Computed values

formula; space group; system; theory; remark; result; measured
lutetium platinum phosphide LuPtP; #187; -; r²SCAN; -; B_0 143 GPa; -
barium lanthanum copper selenide BaLaCuSe3; #62; -; r²SCAN+rVV10; -; B_0 46 GPa; -
intermetallic LiIrGa; #194; (11-20) face; r²SCAN; -; WF 3.9 eV; -
gold vanadium nitride AuV47N24; #8; -; r²SCAN; -; formation energy per atom -1.0 eV atom⁻¹; -
ThPt2Zn4; P42/mnm; neutral Zn vacancy; r²SCAN; -; change in total cell magnetization due to one vacancy 0.00 Bohr magnetons; -
manganese bismuth telluride; #166; -; rev-vdW-DF2; -; "site magnetic moment (max.) 4.21 Bohr magnetons; volume magnetization μ_0M 0.00 T; energy by which FM order is favored over the best competing order -19 meV per magnetic atom"; ordered moment 4.04 μB (for Mn, 10 K, neutron powder diffraction)
miassite (Rh17S15); -; -; r²SCAN; -; "density 7.53 g/cm3; formation energy ΔE_cp relative to the most competing phases -45 meV atom⁻¹; cohesive energy E_c 4.83 eV atom⁻¹; N(E_F) 0.44 per eV per atom"; -
Hf2(CN2)N2; P-3m1; -; HSE; -; V/N 12 A^3/atom; -
tantalum manganese germanide TaMnGe; #189; -; r²SCAN; the magnetic order is undecided; "site magnetic moment (max.) 3.02 Bohr magnetons; volume magnetization μ_0M 0.21 T; modulus of the electron spin polarization P(E_F) 23 %; energy by which FM order is favored over the best competing order -71 meV per magnetic atom"; -
ordered Sr0.75Ca0.25HfO3; #6; -; r²SCAN+rVV10; -; B_0 171 GPa; -
Be8 Ca1 Cd7 P32 Sn16; #81; (211) face; r²SCAN; may be polar; surface energy per unit area 0.9 J m⁻²; -
Cu2O; Pn-3m; -; r²SCAN; -; formation energy per atom -0.5 eV atom⁻¹; formation enthalpy -168.6 kJ/mol (cubic)